Computed values

germanium monosulfide (Cmcm), start: r²SCAN
functional: GW (G0W0@r2SCAN)
calculated electronic band gap: 1.08 eV
experiment: GeS (Pnma): band gap 1.59 eV (single crystal, room-temperature absorption)

Os2B (P6_3/mmc)
functional: DFT-r2SCAN
calculated electronic band gap: 0.00 eV

RhInAg2O4 (P-31m)
functional: DFT-HSE06
calculated electronic band gap: 2.09 eV

AlPd4Zn14LiO20 (P-42m)
functional: DFT-r2SCAN
calculated electronic band gap: 0.53 eV

ThGd2CaAs4 (P2/m)
functional: DFT-HSE06
calculated electronic band gap: 0.00 eV

Al6Mg5O14 (P-1)
functional: DFT-r2SCAN
calculated electronic band gap: 5.69 eV

Ga2KF6 (F-43m)
functional: DFT-r2SCAN
calculated electronic band gap: 0.00 eV

CsLiBe2I3BrCl2 (C2)
functional: GW (G0W0@r2SCAN)
calculated electronic band gap: 6.64 eV